Calculated properties

Within PBEsol, BaSO3 (P21/m) is found to have a Debye temperature (elastic) of 330.4 K.
Within PBEsol, Ag₂Cu₂TiSe₄ (silver copper titanium selenide) (I4̄2m, no. 121) is found to have a Debye temperature (elastic) of 231.1 K.
InGa₂BSb₄ (R3m, no. 160) was studied in PBEsol, where its Debye temperature (elastic) equals 248.7 K.
RhAlF₆ (rhodium aluminum fluoride) (R3̄, no. 148) was studied in HSE06, where its Debye temperature (elastic) equals 484.6 K.
Within PBEsol, WCo₂Ni intermetallic (I4/mmm, no. 139) is found to have a Debye temperature (elastic) of 474.8 K.
Lu2SnSe (R-3m) was studied in PBEsol, where its Debye temperature (elastic) equals 187.1 K.
Within PBEsol, TaAu intermetallic (P4/nmm, no. 129) is found to have a Debye temperature (elastic) of 154.4 K.
Al₂CTe (I4̄2d, no. 122) was studied in PBEsol, where its Debye temperature (elastic) equals 437.0 K.
Within PBEsol, LiSc₂In intermetallic (Cmcm, no. 63) is found to have a Debye temperature (elastic) of 333.8 K.
Be₅Se₂Te₃ (I4̄m2, no. 119) was studied in HSE06, where its Debye temperature (elastic) equals 381.8 K.
SrTaNO₂ (P4mm, no. 99) was studied in PBEsol, where its Debye temperature (elastic) equals 471.9 K.
Mg₂NiN₂ (magnesium nickel nitride) (Fmmm, no. 69) was studied in SevenNet-l3i5 (machine-learned potential), where its Debye temperature (elastic) equals 499.6 K.
SrGe₂S₃ (P3̄m1, no. 164) was studied in PBEsol, where its Debye temperature (elastic) equals 371.4 K.
Rh₃Ni intermetallic (P6̄m2, no. 187) was studied in PBEsol (remark: not the ground state; doubtful), where its Debye temperature (elastic) equals 425.5 K.
Within PBEsol, CuSc₂CrO₆ (copper scandium chromium oxide) (C2/m, no. 12) (remark: doubtful) is found to have a Debye temperature (elastic) of 444.9 K.
SrPbSO₆ (P312, no. 149) was studied in PBEsol, where its Debye temperature (elastic) equals 373.4 K.
InAl₂Sb₃ (indium aluminum antimonide) (I4̄m2, no. 119) was studied in r²SCAN, where its Debye temperature (elastic) equals 259.1 K.
Within PBEsol, AgInSe2O8 (C2/m) is found to have a Debye temperature (elastic) of 273.8 K.
Na₃VS₂Se₂ (Cmm2, no. 35) was studied in PET-MAD-S 1.6 (machine-learned potential), where its Debye temperature (elastic) equals 152.1 K.
In4NPAs2 (P-42m) was studied in PBEsol, where its Debye temperature (elastic) equals 255.0 K.
wolframite-type InNbO₄ was studied in r²SCAN, where its Debye temperature (elastic) equals 483.0 K.
TiSiO4 (I-4m2) was studied in LDA, where its Debye temperature (elastic) equals 453.7 K.
TeO₂ (P2₁2₁2₁, no. 19) was studied in r²SCAN, where its Debye temperature (elastic) equals 298.8 K. When TeO2 (P43212) is measured, the Debye temperature is 231.9 K (single crystal, 303 K, from elastic constants, resonant ultrasound elastic constants).
Within PBEsol, Cd₅S₂Se₂Te (I4̄m2, no. 119) is found to have a Debye temperature (elastic) of 187.9 K.